DFT results

Calculations on ordered NiSn0.5Ge0.5 [#187] with DFT (r2SCAN) yield a cell volume per atom of 15.4 Å³ per atom.
With DFT (r2SCAN), we obtain for Co3Ga2 [#123] a cell volume per atom of 11.6 Å³ per atom.
Calculations on Bi2ZnPtO6 [#14] with DFT (r2SCAN) yield a cell volume per atom of 12.7 Å³ per atom.
With DFT (r2SCAN), we obtain for Sc2VC3 [Pbam] a cell volume per atom of 11.4 Å³ per atom.
Calculations on Mn3Ni3Sn2 [#160] with DFT (r2SCAN) yield a cell volume per atom of 14.2 Å³ per atom.
Calculations on La2CuZn7 [P-4m2] with DFT (r2SCAN) yield a cell volume per atom of 19.0 Å³ per atom.
Calculations on Cs3TlNi2F9 [#164] with r2SCAN+U yield a cell volume per atom of 16.4 Å³ per atom.
With DFT (r2SCAN), we obtain for CaLaGa3S7 [#4] a cell volume per atom of 24.0 Å³ per atom.
With DFT (r2SCAN), we obtain for NiRuIr4 [Pmmm] a cell volume per atom of 13.5 Å³ per atom.
With DFT (r2SCAN), we obtain for Ag4Au2Ga [#65] a cell volume per atom of 18.4 Å³ per atom.
Calculations on Tb [Im-3m] with DFT (r2SCAN) yield a cell volume per atom of 32.5 Å³ per atom. As measured, Tb (Im-3m) has a volume of 32.48 Å³/atom (diffraction).
With DFT (r2SCAN), we obtain for SrIr6SiSb3 [#187] a cell volume per atom of 17.6 Å³ per atom.